Task: estimate the TASK result for Sr2PbO4-type Cd$_{2}$SnO$_{4}$ (shear strain of +3.6% between the [001] and [010] directions).
Answer: calculated smallest valence-to-conduction band gap at the same k-point 2.022 eV

Q: What does GLLB-SC give for InS (Pnnm) (-3.6% biaxial strain in the (100) plane, other dimensions held) (remark: doubtful: the result may owe much to the strain of another method's geometry)?
A: The calculated smallest valence-to-conduction band gap at the same k-point is 2.937 eV.
In experiments on unstrained InS (orthorhombic, Pnnm), the smallest direct gap is 2.58 eV (single crystal, 10 K, optical absorption).